{"compound": "Ba2ZnO2Cl2", "space_group": "C2/m, No. 12", "method": "HSEsol", "cell volume per atom [Å^3/atom]": 22}
{"compound": "Ga2SbP", "space_group": "I-42d", "method": "r²SCAN", "cell volume per atom [Å^3/atom]": 24}
{"compound": "BeGeSb2", "space_group": "I-42d, No. 122", "method": "r²SCAN+rVV10", "cell volume per atom [Å^3/atom]": 25}
{"compound": "gamma-BaAlF5", "space_group": "P21", "measured": "volume 13.47 Å³/atom (diffraction)", "method": "r²SCAN+rVV10", "cell volume per atom [Å^3/atom]": 13}
{"compound": "EuCu3O4", "space_group": "Pm-3n, No. 223", "method": "r²SCAN+U", "cell volume per atom [Å^3/atom]": 11}
{"compound": "Ga4Se3S2", "space_group": "C2/m, No. 12", "method": "r²SCAN+rVV10", "cell volume per atom [Å^3/atom]": 20}
{"compound": "Sc2Zr3Ge4", "space_group": "Pnma, No. 62", "method": "r²SCAN", "cell volume per atom [Å^3/atom]": 20}
{"compound": "Y2Sc2Ge2O", "space_group": "I4/mmm, No. 139", "method": "r²SCAN", "cell volume per atom [Å^3/atom]": 20}
{"compound": "Ni2Mn3O8", "space_group": "R-3m, No. 166", "method": "r²SCAN+U", "cell volume per atom [Å^3/atom]": 10}
{"compound": "CdP4O11", "space_group": "P-1, No. 2", "method": "r²SCAN+rVV10", "cell volume per atom [Å^3/atom]": 13}
{"compound": "Cs3ErTe3", "space_group": "C2/m", "method": "r²SCAN+rVV10", "cell volume per atom [Å^3/atom]": 52}
{"compound": "Y2NiZnSi2", "space_group": "P-6m2, No. 187", "method": "r²SCAN", "cell volume per atom [Å^3/atom]": 19}
{"compound": "CaHfGeO5", "space_group": "P-1, No. 2", "system": "spin-paired calculation", "method": "r²SCAN", "cell volume per atom [Å^3/atom]": 13}
{"compound": "elpasolite-type K2NaGaF6", "space_group": "Fm-3m, No. 225", "method": "r²SCAN", "cell volume per atom [Å^3/atom]": 14}
{"compound": "LiCuGa2Te4", "space_group": "I-4", "method": "r²SCAN+rVV10", "cell volume per atom [Å^3/atom]": 28}
{"compound": "2H-niobium diselenide", "measured": "volume 21.44 Å³/atom (diffraction)", "method": "optB86b-vdW", "cell volume per atom [Å^3/atom]": 21}
{"compound": "lanthanum oxyselenide", "space_group": "P-3m1, No. 164", "measured": "volume 20.44 Å³/atom (diffraction)", "method": "r²SCAN", "cell volume per atom [Å^3/atom]": 21}
{"compound": "RbMgBO3", "space_group": "P213", "method": "HSE06", "cell volume per atom [Å^3/atom]": 14}
{"compound": "MgHgSn2As4", "space_group": "I-4, No. 82", "method": "r²SCAN+rVV10", "cell volume per atom [Å^3/atom]": 28}
{"compound": "TiNbN2", "space_group": "P4/mmm, No. 123", "method": "r²SCAN", "cell volume per atom [Å^3/atom]": 10}
{"compound": "NiMnTiO4", "space_group": "P4322, No. 95", "method": "r²SCAN+U", "cell volume per atom [Å^3/atom]": 11}
{"compound": "Hf3PbN", "space_group": "Cmcm, No. 63", "method": "r²SCAN", "cell volume per atom [Å^3/atom]": 19}
{"compound": "Th", "space_group": "Fm-3m", "measured": "volume 32.86 Å³/atom (diffraction)", "method": "r²SCAN", "cell volume per atom [Å^3/atom]": 32}
{"compound": "hexagonal perovskite barium nickelate", "measured": "volume 13.20 Å³/atom (diffraction)", "method": "r²SCAN+U", "cell volume per atom [Å^3/atom]": 13}
{"compound": "GaSb3Te6", "space_group": "R3m, No. 160", "method": "HSE06+D3", "cell volume per atom [Å^3/atom]": 29}
{"compound": "LaCoSi2", "space_group": "Cmcm, No. 63", "method": "r²SCAN", "cell volume per atom [Å^3/atom]": 18}
{"compound": "RbTl2NbO4", "space_group": "Imm2, No. 44", "method": "r²SCAN", "cell volume per atom [Å^3/atom]": 23}
{"compound": "Ag2MgGeO4", "space_group": "Pc, No. 7", "method": "r²SCAN", "cell volume per atom [Å^3/atom]": 14}
{"compound": "Cu2CdSiTeS3", "space_group": "Cm", "method": "r²SCAN", "cell volume per atom [Å^3/atom]": 21}
{"compound": "YPtBr", "space_group": "P-3m1, No. 164", "method": "r²SCAN", "cell volume per atom [Å^3/atom]": 27}
{"compound": "Hg2BeTe3", "space_group": "Cmc21", "method": "r²SCAN+rVV10", "cell volume per atom [Å^3/atom]": 30}
{"compound": "SrNi2Ge", "space_group": "P63/mmc, No. 194", "method": "r²SCAN+rVV10", "cell volume per atom [Å^3/atom]": 19}